DFT results

grattarolaite (Fe$_{3}$PO$_{7}$), -1.2% (0001) biaxial strain by LDA+U (remark: not the ground state) → highest spin moment of any atom 4.298 μ_B [experimental value: unstrained Fe3PO7 (rhombohedral, non-centrosymmetric, R3m): ordered moment 4.3 μB (powder, for Fe)]
TaW$_{2}$MoSe$_{8}$ (Pmm2) by GFN1-xTB (tight binding) (remark: without LO-TO splitting) → highest phonon wavenumber at q = 0 (without LO–TO splitting) 301 cm-1
ZnSnO3 (C2/m), +3% uniaxial strain along [001] by PW91 → strain-induced change in total energy 3.374 meV per atom, applied uniaxial stress (σ > 0 for tension) 2.791 GPa
In$_{2}$GeSiO$_{7}$ (Cm) by DFT (PBE) (remark: doubtful) → direction-averaged hole mass m$_{h}$ (harmonic mean) 1.688 m_0
PbSb2O6-type SrSb$_{2}$O$_{6}$ (P-31m), -1.5% (0001) biaxial strain by DFT (PBE) → strain-induced change in total energy 6.035 meV per atom, ⟨σ$_{∥}$⟩ (tension positive) -4.133 GPa
ZrSSe, two-dimensional (2D) nanosheet, biaxial strain ε$_{∥}$ = +0.5% by GFN1-xTB (tight binding) → softest optical mode frequency at q = 0 (negative if unstable) 118.5 cm-1
La$_{2}$FeAlO$_{6}$ (P4/mmm) by TPSS (remark: doubtful) → net spin moment 0.23 μB per atom
LiMgBO$_{3}$ (C2/c) by r2SCAN+rVV10 → effective mass of electrons 0.53 m_0
Nb$_{2}$TaRe (P2/m) by MACE-MPA-0 (machine-learned potential) → K$_{0}$ 254 GPa
Ta$_{2}$Nb$_{2}$MoRuN$_{6}$ (P-6) by SevenNet-0 (machine-learned potential) → formation energy -0.52 eV/atom
MnAu (Pm-3m), +0.5% uniaxial strain parallel to [001] by DFT (PBE) → cell volume per atom 16.4 Å^3/atom
NbTa$_{2}$Si$_{6}$ (C222) by DFT (PBE) → near-Fermi-level density of states (DOS, window half-width ≈ 0.2 eV) 0.373 states/eV per atom